Crystal	Space group	Case	Method	Remark	Electron band mass [mₑ]	experiment
Ga2Al2P3N	I-42m	-	PW91	-	0.22	-
HfPt2S6	C2/m	2D form, 2 ML	PBE+D3(BJ)	-	0.76	-
SnSe2	Fdd2	-	DFT (LDA)	-	0.14	SnSe2 (P-3m1): electron mass 0.4 m_e (single crystal, effective mass, n-type, uncertainty 0.2)
KLaTi2O6	I-42m	-	DFT (LDA)	-	0.94	-
CuI	P3m1	-	PBE+D3(BJ)	-	0.21	CuI (F-43m): electron mass 0.3 m_e (from emission band temperature shift, exciton-electron collision emission)
Li9PN2	R-3m	-	optB88-vdW	-	0.36	-
3R-MoSe2	R3m	-	rev-vdW-DF2	-	0.59	MoSe2 (1H monolayer, P63/mmc): electron mass 0.8 m_e (monolayer, temperature dependence of Shubnikov-de Haas oscillation amplitude)
RbAlGeO4	P63	-	revPBE+D3(BJ)	-	0.46	-
CdSnSiGeO7	P1	-	DFT-PBE	-	0.29	-
Sb2OS2	C2/m	sheet, 1 layer	r²SCAN+D3(BJ)	-	0.56	-
Ba2N2C2S2ICl	Pm	-	revPBE	doubtful	1.53	-
LaY3Al4O12	Im-3m	-	mBJ	-	1.06	-
AlBP2	P-4m2	-	DFT-PBEsol	-	0.43	-
Sc2InAlGaN5	Imm2	-	DFT-PBEsol	-	0.44	-
GaAlAsSb	R3m	-	DFT-PBEsol	-	0.08	-
Mg4Zn4Te5Se3	Pm	-	DFT (LDA)	-	0.11	-
Sr2HfZrO6	I4/m	-	DFT-PBE	-	0.67	-
B6P4SbAs	C222	-	GLLB-SC	-	0.34	-
Ga4AlAs5	I-4	-	DFT-PBE	-	0.04	-
VNbO5	P2/m	-	revPBE+U	-	1.27	-
Mg3CdO4	P-43m	-	PBE+D3(BJ)	-	0.29	-
WMoTe4	Pmmn	-	optB88-vdW	-	0.65	-
TaNb5O15	P1	-	DFT-PBE	doubtful	2.03	-
WMoO6	Pmn21	-	DFT (LDA)	-	0.73	-